First-principles data

HISS run on RuRh₄ [C2/m, #12], neutral Ru on the Rh site, 30-atom cell finished: electronic DOS in a window of about ±0.4 eV centered on the Fermi energy = 0.807 states/eV per atom
HSE06 hybrid DFT run on CdHg₅STe₅ [Cm, #8], neutral Cd self-interstitial, 36-atom cell, from the pure elements (remark: doubtful: it includes the strain energy of another functional's geometry) finished: defect formation energy = 1.03 eV
GGA-PBEsol run on Nb3V3IrAu [R3] finished: longitudinal sound speed in the polycrystalline material = 5.601 km s⁻¹, polycrystalline transverse sound velocity = 2.909 km s⁻¹, Debye temperature from elastic constants = 390.3 K
DFT-LDA run on Pb₅SSe₃Te [I4mm, #107], neutral Pb vacancy defect (next to 1 S and 5 Se), 30-atom cell, from the pure elements finished: defect formation energy = 2.20 eV
GGA-PBEsol run on La₂IrO₅ [I4̄, #82], S at the O position (next to 1 Ir), 1 in 20 (remark: doubtful: the cell isn't fully relaxed) finished: electronic DOS in a window of about ±0.4 eV centered on the Fermi energy = 0.420 states/eV per atom, near-EF spin polarization = 2.50 %, cell spin magnetic moment = 0.223 μB, highest spin moment of any atom = 0.692 μB
rVV10 run on ordered HfS₁.₅Te₀.₅ [C2/m, #12] finished: formation energy per atom = -1.45 eV atom⁻¹
rMGGAC run on In₆P₅As [C2, #5], neutral In vacancy defect (site 2 of 3), 36-atom cell finished: calculated width of the largest electronic gap close to EF = 1.582 eV, calculated energy gap between occupied and unoccupied states = 0.000 eV
GGA-PBEsol run on Co4NiAl3 [R3m], (11-20) surface, 5.2 Å film finished: surface energy γ = 1.98 J m-2
r2SCAN meta-GGA run on Sr₂HfBiO₆(010) slab [P2₁/c, #14], 11.9 Å film finished: surface energy γ = 0.70 J m-2
r²SCAN+SOC run on NbPd₂ [Immm, #71], In at the Nb position, 1 in 9 finished: electronic DOS in a window of about ±0.4 eV centered on the Fermi energy = 0.634 states/eV per atom
r2SCAN meta-GGA run on Ti₂Pd₃ [Cmcm, #63] finished: unit-cell parameter a = 14.28 Å, lattice constant b = 4.693 Å, c = 4.598 Å, crystal density = 8.946 g/cc, mean nearest-neighbor separation = 2.625 Å, shortest interatomic distance = 2.606 Å [experimental value: a = 14.33, b = 4.64, c = 4.61 Å (diffraction, on the paper's own axes)]
MS-PBEl run on Mg₃Si₂(100) slab [P4₃2₁2, #96], 5.2 Å film (remark: doubtful: it includes the strain energy of another functional's geometry) finished: surface energy γ = 0.71 J m-2
HSE06 hybrid DFT run on Sc₁₂TiAl₃ [P4/mmm, #123] finished: electronic DOS in a window of about ±0.4 eV centered on the Fermi energy = 0.984 states/eV per atom
BLYP run on Ti₅Mo₃ [Pmm2, #25] finished: electronic DOS in a window of about ±0.4 eV centered on the Fermi energy = 1.466 states/eV per atom
r²SCAN+rVV10 run on MnZn₂WO₆ [R3, #146] (remark: not the ground state) finished: highest spin moment of any atom = 4.245 μB
r2SCAN meta-GGA run on Ta₂W₃MoN₆ [Cm, #8], neutral Ta on the W site (site 3 of 3), 36-atom cell finished: electronic DOS in a window of about ±0.4 eV centered on the Fermi energy = 0.434 states/eV per atom
v2-sregTM run on NiBi₄ [P4/nbm, #125] finished: electronic DOS in a window of about ±0.2 eV centered on the Fermi energy = 0.484 states/eV per atom
BLYP run on Pt3In [I4/mmm] finished: electronic DOS in a window of about ±0.2 eV centered on the Fermi energy = 0.849 states/eV per atom, Fermi velocity averaged over the Fermi surface = 3.521 10⁵ m/s
HSE06 hybrid DFT run on ScZr₂Rh₄Zn(112̄0) slab [R3̄m, #166], 6.7 Å film finished: calculated energy band gap = 0.00 eV
r2SCAN meta-GGA run on Rb₂OsF₂Br₄ [C2/m, #12], S at the F position, 1 in 8 finished: substitution energy = 3.19 eV
rVV10 run on fcc NpH₂(111) slab, 14.8 Å film (remark: not the ground state) finished: net spin moment = 1.30 μB/atom
MACE-MPA-0 (machine-learned potential) run on Ti₂TaRh₃ [P4/mmm, #123] finished: stiffness matrix element C44 = 64.43 GPa, polycrystalline Poisson's ratio ν (Hill average) = 0.369, longitudinal sound speed in the polycrystalline material = 5.183 km s⁻¹, polycrystalline transverse sound velocity = 2.361 km s⁻¹, Debye temperature from elastic constants = 319.8 K
WC run on NbNO [C2/m, #12] finished: calculated energy band gap = 1.63 eV [experimental value: NbNO (P21/c): optical gap 2.1 eV (at an unstated temperature, on a film)]
GGA-PBEsol run on B2 CoAl, Li at the Al position, 1 in 16 finished: electronic DOS in a window of about ±0.4 eV centered on the Fermi energy = 0.386 states/eV per atom